First-principles data

crystal & space group & system & theory & volume [Å³ per atom] & expt. \\
\hline
AlHf4N4 & I4/m, no. 87 & - & DFT (PBEsol) & 12 & - \\
stannite-type CuMn2InSe4 & I-42m & -2.25% biaxial strain in the (001) plane & r2SCAN meta-GGA & 24 & - \\
AgCdGeNaSe4 & I-4, no. 82 & uniaxial strain ∥ [100]: +0.5% & r2SCAN meta-GGA & 27 & - \\
AlO4V & Cmcm, no. 63 & - & DFT (PBEsol) & 11 & - \\
AlB2-type WB2 & P6/mmm & - & HSE06 hybrid DFT & 9 & volume = 8.03 Å³/atom (diffraction) \\
2H-Se2W & - & - & r2SCAN+D3(BJ) & 21 & volume = 20.26 Å³/atom (diffraction) \\
Ga2SiTe & I-42d, no. 122 & uniaxial strain ∥ [001]: -2% & r2SCAN meta-GGA & 26 & - \\
Mg3Y6CuNi2 & Cmmm & - & MACE-MPA-0 (machine-learned potential) & 24 & - \\
LaAgPt2Zn2 & Cccm & - & r2SCAN meta-GGA & 18 & - \\
HfZnCuAl & F-43m & - & DFT-LDA & 15 & - \\
BNi & P63/mmc, no. 194 & - & DFT-LDA & 8 & BNi (Cmcm): volume = 8.02 Å³/atom (diffraction) \\
ordered InP0.5As0.25Sb0.25 & P3m1, no. 156 & - & SOGGA & 28 & - \\